* CoNi7Ge4 (space group No. 6), neutral nickel vacancy (V_Ni) (site 5 of 7), simulation box of 24 atoms: r2SCAN density of electronic states g(E) within roughly 0.4 eV on either side of the Fermi level 0.472 states/eV per atom
* Bi2Ge3O9 (space group No. 176): M06-2X computed max. energy gap near E_F 7.675 eV, computed energy gap between occupied and unoccupied states 7.675 eV
* TaRuSi(010) slab (space group No. 62), 7.7 Å thick film: optB88-vdW WF 4.56 eV
* Sr3ScCrO6 (space group No. 167): r2SCAN (remark: not the ground state) largest atomic spin magnetic moment 2.500 Bohr magnetons
* Ba2IrO4 (space group No. 139): MS0 density of electronic states g(E) within roughly 0.4 eV on either side of the Fermi level 0.461 states/eV per atom
* Cu2ZnSnS4 (space group I-4), Bi substituting for S, 1 in 16: r2SCAN energy of substitution 2.52 eV
* Ni3In(0001) slab (space group No. 194), 4.2 Å thick film: PBEsol density of electronic states g(E) within roughly 0.2 eV on either side of the Fermi level 1.328 states/eV per atom, spin polarisation near the Fermi level -65.08 %, largest atomic spin magnetic moment 0.430 Bohr magnetons
* CuSn2SeS3 (space group R-3m), neutral C interstitial, 28-atom cell: HSE12s density of electronic states g(E) within roughly 0.4 eV on either side of the Fermi level 0.147 states/eV per atom
* monoclinic ZrO2(110) slab (space group No. 14), 10.9 Å thick film: r2SCAN IP 6.11 eV
* TlSe-type TlInTe2(101) slab, 8.1 Å thick film: rev-vdW-DF2 IP 4.95 eV
* Nb5Se4(110) slab (space group No. 87), 7.0 Å thick film: HSE03 computed E_g 0.00 eV; vs experimental value: bulk Nb5Se4 (I4/m): band gap = 0 eV (a metal, no gap)
* BaMgAuSiGe (space group C2221): PET-MAD-S 1.6 (machine-learned potential) E_f -0.56 eV atom⁻¹
* Li3Ta3O8N (space group No. 1), far configuration: HSE06 computed max. energy gap near E_F 2.910 eV, computed energy gap between occupied and unoccupied states 2.910 eV, M_tot per cell 2 Bohr magnetons, largest atomic spin magnetic moment 1.448 Bohr magnetons
* Cs2TaClBr5 (space group No. 107), sulfur on the chlorine site (S_Cl), 1/4 substitution: r2SCAN+D3(BJ)-ATM energy of substitution 0.19 eV
* CaSiO3 (space group No. 63): B3LYP VRH shear modulus G 141.4 GPa, isotropic Young's modulus in the Voigt–Reuss–Hill (VRH) scheme 343.2 GPa, Poisson's ratio from the Hill-averaged bulk and shear moduli 0.214, polycrystalline P-wave velocity 9.804 km/s, transverse elastic wave velocity in the polycrystal 5.915 km/s, Debye temperature from elastic wave velocities 917.9 K; vs experimental value: CaSiO3 (wollastonite, P-1): longitudinal speed of sound = 7.48 km/s, transverse speed of sound = 4.26 km/s, Debye temperature = 594 K (from elastic constants)
* PuOF(100) slab (space group No. 129), 5.9 Å thick film: HSE06 IP 2.99 eV
* YAlSi(10-10) slab (space group No. 189), 6.0 Å thick film: LDA computed E_g 0.00 eV
* Sc5ZrSb6 (space group C2/m), neutral Sc vacancy (site 2 of 3), 48-atom cell, from the pure elements: r2SCAN+D3(BJ)-ATM formation energy 3.14 eV
* ZrPd2In (space group No. 123): PBEsol E_f -0.63 eV atom⁻¹
* LiSnAs(10-11) slab (space group No. 166), 14.4 Å thick film: HSE06 electron affinity (EA) 3.09 eV
* PdNiCu2(11-20) slab (space group No. 166), 5.2 Å thick film: HSE06 (remark: doubtful: it includes the strain energy of another functional's geometry) specific surface energy 1.46 J m-2
* CoNiCu (space group No. 129): PBEsol+DMFT largest screened d-shell local moment in the paramagnetic phase 0.866 Bohr magnetons, max. d-shell μ_inst 1.631 Bohr magnetons, quasiparticle mass enhancement 2.227
* SrHfO3 (space group Pnma), V substituting for Sr, 1 in 8: r2SCAN+D3(BJ) M_tot per cell 3 Bohr magnetons, largest atomic spin magnetic moment 2.360 Bohr magnetons
* La4Co2Zn2Cd (space group No. 10): PBEsol+DMFT largest screened d-shell local moment in the paramagnetic phase 0.264 Bohr magnetons, max. d-shell μ_inst 1.455 Bohr magnetons, quasiparticle mass enhancement 1.252